[DFT-r2SCAN] beta-Ba3Ge4: volume = 32.3 Å³/atom [observed: volume = 31.93 Å³/atom (diffraction)]
[DFT-r2SCAN] ZrNiPdAl [P-3m1, No. 164]: volume = 15.8 Å³/atom
[r²SCAN+U+rVV10] KLi2VCl6 [R-3, No. 148]: volume = 24.4 Å³/atom
[DFT-r2SCAN] CaIrZnSi2 [I-4m2, No. 119]: volume = 16.9 Å³/atom